Formula & Symmetry & Method & Remark & Result & expt. \\
\hline
TiAgAl$_{2}$ & P-6m2 & LDA & - & lowest optical phonon frequency at Γ (imaginary shown as negative) 94.93 1/cm & - \\
ZnCu$_{5}$ & P4/mmm & PBEsol & - & bulk resistivity at room temperature 2.6 uOhm cm & - \\
KRb3Br2Cl2F4 & #38 & SevenNet-l3i5 (machine-learned potential) & - & formation energy from the elements -1.87 eV per atom & - \\
SiSe2 & C2/c & rVV10 & doubtful: it relaxed to a cell whose proportions differ from the given one's by over 8% & V/N 28.2 Å³/atom & SiSe2 (Ibam): volume = 28.25 Å³/atom (diffraction) \\